Computed values

When As1 Ru1 Se1 [P2₁] is calculated with DFT (r2SCAN), the volume is 17.7 Å³/atom.
We ran PET-OMAD-S (machine-learned potential) on As6 Cu6 Hf2 Ta1 [P-31m] (-3% isotropic strain within the (11-20) plane) and found that its volume is 15.9 Å³/atom.
When Au1 Cu1 In2 Sb4 [P3m1] is calculated with DFT (PBEsol), the volume is 24.5 Å³/atom.
We ran rVV10 on C₂₈H₂₄N₂O₄S₄ [P-1] (pressure: 1 GPa) (remark: doubtful: the cell isn't fully relaxed) and found that its volume is 9.5 Å³/atom. Experimentally, C28H24N2O4S4 (P-1) at ambient pressure has a volume of 10.78 Å³/atom (296 K, diffraction).
When Mo1 Pd1 [Pmma] (+1.5% isotropic strain within the (100) plane) is calculated with EAM (force field), the volume is 16.7 Å³/atom.
We ran SCAN+rVV10 on Bi1 In1 Sn1 [I4mm] (remark: doubtful: it relaxed to a cell whose proportions differ from the given one's by over 8%) and found that its volume is 28.0 Å³/atom.
When Pt3Cd7 [Im-3m] is calculated with SevenNet-0 (machine-learned potential), the volume is 21.9 Å³/atom.
When rock salt neptunium monophosphide is calculated with DFT (r2SCAN), the volume is 23.2 Å³/atom.
We ran HISS on Gd1 Ni1 O2 [P4/mmm] and found that its volume is 11.9 Å³/atom.
We ran DFT (r2SCAN) on Ti4AlSn [P-6m2] and found that its volume is 17.4 Å³/atom.
We ran DFT (PBEsol) on Ag3 Cu1 [Pmmn] and found that its volume is 15.4 Å³/atom.
When SnBiO4 [I-4m2] is calculated with DFT (r2SCAN), the volume is 15.5 Å³/atom.